{"formula": "NiSeO4", "sg": "Cmcm", "xc": "DFT (r2SCAN)", "E_form [eV per atom]": -0.88}
{"formula": "Ti6IrAu", "sg": "Pm-3", "xc": "DFT (r2SCAN)", "E_form [eV per atom]": -0.50}
{"formula": "HfTa₂", "sg": "P6₃/mmc", "case": "(11-20) facet", "xc": "DFT (r2SCAN)", "surface energy per unit area [J m⁻²]": 2.28}
{"formula": "Ag₄Bi₂O₅", "sg": "Pnna", "xc": "r²SCANh", "remark": "without LO-TO splitting", "top zone-centre optical mode [1/cm]": 621}
{"formula": "BS₃Tm₄", "sg": "R-3m", "xc": "DFT (r2SCAN)", "remark": "4f moments left out; the magnetic order is undecided", "max. atomic moment [Bohr magnetons]": 0.33, "saturation magnetization [T]": 0.00, "absolute DOS spin polarization at E_F [%]": 0.00, "ferromagnetic stabilization energy relative to the lowest competing magnetic order [meV per magnetic atom]": 0.0}
{"formula": "SSe₂Sr₃", "sg": "Cc", "xc": "hybrid DFT (HSE06)", "calculated smallest direct band-gap energy E_g,dir [eV]": 3.71, "bandgap calculated with spin–orbit coupling (SOC) [eV]": 3.63}
{"formula": "Rb2InGe4As7", "sg": "Cm", "xc": "r²SCAN+rVV10", "E_form [eV per atom]": -0.15}
{"formula": "Fe₅Pd₇", "sg": "C2/m", "xc": "DFT (r2SCAN)", "percentage of the positive CTE contribution offset by negative-Grüneisen modes at 300 K (r2SCAN) [%]": 0.00, "direction-averaged CLTE at 300 K (full QHA with r2SCAN) [10⁻⁶/K]": 13.8}
{"formula": "Ni2Mn3O8", "sg": "C2/m", "xc": "Boltzmann equation in r²SCAN+U", "proportion of κ_lat due to intermode phonon tunnelling at 300 K (Boltzmann transport, r²SCAN+U) [%]": 1.00, "mean relative phonon linewidth at 300 K (r2SCAN+U) [%]": 0.8}
{"formula": "stannite Cu₂HgSiTe₄", "xc": "DFT (r2SCAN)", "calculated band gap [eV]": 0.30}
{"formula": "Cu₉Ge₄Sr", "sg": "I4/mcm", "xc": "r²SCAN, for the best-conducting or the mean polarisation", "remark": "above a zero of ε1 at 0.46 eV that is too damped to count", "lowest plasmon energy for the most conductive or the average polarisation [eV]": 15.55}
{"formula": "CdCu₂S₂SiTe₂", "sg": "Fmm2", "xc": "hybrid DFT (HSE06)", "remark": "without LO-TO splitting", "top zone-centre optical mode [1/cm]": 460}
{"formula": "AlCdSbSe", "sg": "R3m", "xc": "hybrid DFT (HSE06)", "lattice thermal conductivity κ_a at 300 K (Boltzmann transport, HSE06 hybrid functional) [W/mK]": 9.53, "κ_ph,b (300 K, HSE06 BTE) [W/mK]": 9.53, "lattice part of the thermal conductivity parallel to c at 300 K (Boltzmann transport theory, HSE06 hybrid DFT) [W/mK]": 7.97, "MFP below which phonons contribute 50% of κ_lat at 300 K (HSE06, BTE) [nm]": 80.9, "average isotopically pure lattice thermal conductivity at 300 K (BTE, HSE06) [W/mK]": 9.21, "four-phonon scattering fraction for heat-carrying phonons at 300 K (BTE, HSE06) [%]": 16.0}
{"formula": "InNa₃O₃", "sg": "P2₁/c", "case": "temperature: 300", "xc": "Boltzmann equation in r²SCAN", "average lattice thermal conductivity at 300 K from the Boltzmann transport equation with r2SCAN [W/mK]": 1.61, "κ_lat along the lowest-conductivity axis (T = 300 K, BTE, r²SCAN) [W/mK]": 1.26, "ratio of largest to smallest principal lattice thermal conductivity at 300 K from the phonon Boltzmann equation at the r²SCAN level": 1.54, "mean fractional phonon linewidth at T = 300 K from r²SCAN Boltzmann transport calculations [%]": 5.31, "r2SCAN BTE coherent share of κ_lat at 300 K [%]": 35.52}
{"formula": "wurtzite AsGa", "sg": "P6₃mc", "case": "(10-13) facet", "xc": "DFT (r2SCAN)", "surface energy per unit area [J m⁻²]": 0.79, "lab value": "AsGa (zinc-blende, F-43m): surface energy 0.86 J/m² ((110) face)"}
{"formula": "CaCo₂P₂", "sg": "I4/mmm", "xc": "DFT (r2SCAN)", "average volume per atom [Å³ per atom]": 14.0}
{"formula": "PbBPO5", "sg": "P3121", "xc": "r²SCANh", "E_form [eV per atom]": -2.30}
{"formula": "Al₆CoGa₂", "sg": "P-62m", "xc": "DFT (r2SCAN)", "E_form [eV per atom]": -0.12}
{"formula": "Bi₂Hf", "sg": "Pnnm", "xc": "r²SCAN+rVV10", "D_calc [g cm⁻³]": 12.48, "energy relative to the most stable decomposition products [meV atom⁻¹]": 13, "atomisation energy per atom [eV per atom]": 4.12, "total DOS at the Fermi energy [per eV per atom]": 0.22}
{"formula": "Ba₂InSbTe₅", "sg": "Pnma", "xc": "r²SCAN+rVV10", "total magnetic moment per atom [Bohr magnetons per atom]": 0.00}
{"formula": "CuLiO", "sg": "I4/mmm", "xc": "DFT (r2SCAN)", "E_form [eV per atom]": -1.31, "lab value": "formation enthalpy -391.1 kJ/mol, or -1.351 eV/atom (powder, 298 K, HCl solution calorimetry at room temperature)"}
{"formula": "ScAsS", "sg": "Pnma", "xc": "r²SCAN+rVV10", "elastic shear modulus [GPa]": 64, "elastic modulus [GPa]": 159}
{"formula": "Ta₈W", "sg": "I4/mmm", "case": "(100) facet", "xc": "r²SCAN+rVV10", "workfunction [eV]": 3.93}
{"formula": "As₂Se₂Te", "sg": "C2/m", "case": "(40-1) facet", "xc": "DFT (r2SCAN)", "surface energy per unit area [J m⁻²]": 0.11}
{"formula": "HfLi₂S₃", "sg": "C2/m", "xc": "hybrid DFT (HSE06)", "calculated band gap [eV]": 2.60}
{"formula": "Hf₂SbSc", "sg": "P4₂/mmc", "xc": "DFT (r2SCAN)", "D_calc [g cm⁻³]": 10.02, "energy relative to the most stable decomposition products [meV atom⁻¹]": 254, "atomisation energy per atom [eV per atom]": 5.17, "total DOS at the Fermi energy [per eV per atom]": 0.93}
{"formula": "Ho₃Pt", "sg": "Pnma", "xc": "DFT (r2SCAN)", "E_form [eV per atom]": -0.81}
{"formula": "BaC₂CdO₆", "sg": "R-3", "xc": "r²SCANh", "total magnetic moment per atom [Bohr magnetons per atom]": 0.00}
{"formula": "BiLa₃Se₂", "sg": "P-3m1", "xc": "DFT (r2SCAN)", "bulk modulus [GPa]": 64}
{"formula": "chalcopyrite GeP₂Zn", "sg": "I-42d", "case": "gap: own, wavelength: 589, thickness: 500", "xc": "DFT (r2SCAN)", "calculated absorption onset offset E_onset − E_g [eV]": 0.54, "calculated Kane energy at the minimum direct band gap [eV]": 0.00, "refractive index n (λ = 589 nm)": 3.54, "589 nm birefringence": 0.048, "lab value": "refractive index 3.1 (chalcopyrite, mid-infrared), size of the birefringence 0.039 (single crystal, positive (ne > no))"}
{"formula": "Ag₃Hf", "sg": "Pmmn", "xc": "DFT (r2SCAN)", "D_calc [g cm⁻³]": 11.63, "energy relative to the most stable decomposition products [meV atom⁻¹]": 82, "atomisation energy per atom [eV per atom]": 3.72, "total DOS at the Fermi energy [per eV per atom]": 0.51}
{"formula": "Ga₄Mn₅Zn", "sg": "P-1", "xc": "DFT (r2SCAN)", "D_calc [g cm⁻³]": 7.28, "energy relative to the most stable decomposition products [meV atom⁻¹]": 6, "atomisation energy per atom [eV per atom]": 3.10, "total DOS at the Fermi energy [per eV per atom]": 0.45}